Calculated properties

formula	symmetry	case	experiment	theory	remark	result
ordered GaP0.5As0.5	Pmn21	-	GaP0.5As0.5 (alloy, F-43m): smallest direct gap 2.04 eV (polycrystal, 1e+17 carriers per cm³, 300 K, electroreflectance)	GGA-PBEsol	-	calculated minimum vertical band gap 1.032 eV
AuBiF4	Cmmm	-	-	DFT-LDA	-	calculated minimum vertical band gap 0.487 eV
rock-salt SiC	Fm-3m	-	SiC (phase not stated): formation enthalpy -0.338 eV/atom (298 K)	r2SCAN+rVV10	doubtful: it includes the strain energy of another functional's geometry	ΔEf 0.45 eV/atom
HfTi3Si4	Pmn21	Pmn21 order with 20% unlike pairs	-	LAK	-	calculated bandgap 0.00 eV
lutetium orthotantalate	P-4m2	-	-	LAK	-	ΔEf -3.40 eV/atom
ordered In0.5Ga0.5P	P3m1	-	In0.5Ga0.5P (alloy, F-43m): electron mass 0.092 m_e (film, optically detected cyclotron resonance)	GGA-PBEsol	-	electron effective mass 0.06 m_e
SrZrGaSb	Amm2	under uniaxial strain of +2% in the [100] direction, other dimensions fixed	-	GGA-PBE	-	density of states N(E) averaged over approximately EF ± 0.2 eV 0.667 states/eV per atom; mean carrier speed at the Fermi energy 3.351 10⁵ m/s; tension-positive uniaxial stress 1.658 GPa
rutile-type zirconium oxide	-	(001) biaxial strain, ε = +1.2%	-	rigid-ion Morse (force field)	-	lowest zone-center optical phonon frequency (negative if imaginary) 164.4 1/cm
ordered GaP0.125As0.875	Cm	-	-	PBE+D3(BJ)	-	calculated minimum vertical band gap 0.270 eV
LiNbO2S	Cc	+2.25% (001) biaxial strain, out-of-plane dimension fixed	-	SevenNet-0 (machine-learned potential)	-	total energy per atom referenced to zero strain 6.213 meV atom⁻¹; average in-plane stress (tensile positive) 2.975 GPa
ordered Sn0.25Ge0.25Si0.5O2	C2	ε_[100] = -1%, uniaxial	-	GGA-PBE	doubtful	hole eff. mass (directional harmonic avg.) 3.533 m_e
MnFeGe	P63/mmc	(0001) biaxial strain, ε = +1%	unstrained MnFeGe (MnGeNi type, hexagonal, P63/mmc): a = 4.104, c = 5.223 Å	GGA-PBEsol	-	lattice parameter a 4.083 angstrom; cell parameter along the c axis 4.929 angstrom; theoretical density 8.559 g/cm³; nearest-neighbor distance averaged over all atoms 2.393 angstrom; shortest center-to-vertex distance in the Fe coordination polyhedron 2.357 angstrom; maximum first-shell bond length around iron 2.660 angstrom
Cu4NH	P-43m	(001) biaxial strain, ε = -1.2%	-	GGA-PBEsol	-	total energy per atom referenced to zero strain 0.432 meV atom⁻¹; average in-plane stress (tensile positive) -0.514 GPa
ordered ZnSn0.25Ge0.25Si0.5N2	P1	(001) biaxial strain, ε = -1%	-	HSE06@PBE	-	calculated minimum vertical band gap 3.413 eV
ordered InTe0.125S0.375Se0.5	P3m1	ε_[1-100] = +1%, uniaxial	-	PBE+D3(BJ)	doubtful: the gap is so narrow that the bands may be crossed or inverted	calculated minimum vertical band gap 0.093 eV
HfZr2O6	P-3m1	under 2 GPa pressure	-	GGA-PBEsol	-	electron effective mass 0.81 m_e
ferrous selenide	Fm-3m	-	FeSe (P4/nmm): volume 19.68 Å³/atom (293 K, diffraction)	PET-OMat-S (machine-learned potential)	not the ground state	volume per atom 17.3 A^3/atom
WSiC2	P3m1	(0001) biaxial strain, ε = +1.5%	-	GGA-PBEsol	-	volume per atom 11.8 A^3/atom
trigonal tellurium	-	-	volume 33.94 Å³/atom (diffraction)	PBE+D4	-	volume per atom 32.7 A^3/atom
GeSb2Te4	-	sheet, +2% uniaxial strain along a shortest lattice vector, other dimensions held	-	HSE06@PBE	-	electron affinity 4.15 eV
ordered TiNCl0.5Br0.5	Pmm2	-	-	SevenNet-0+D3(BJ) (machine-learned potential)	-	ΔEf -1.63 eV/atom
ScIn2GaO6	R3	-	-	GGA-PBEsol	-	lowest zone-center optical phonon frequency (negative if imaginary) 135.8 1/cm
Ta3Nb3C2N4	Cm	-	-	r²SCAN	-	density of states N(E) averaged over approximately EF ± 0.4 eV 0.329 states/eV per atom
InGa2AlO6	R3	-4.5% biaxial strain in the (0001) plane	-	MACE-MPA-0 (machine-learned potential)	-	volume per atom 9.8 A^3/atom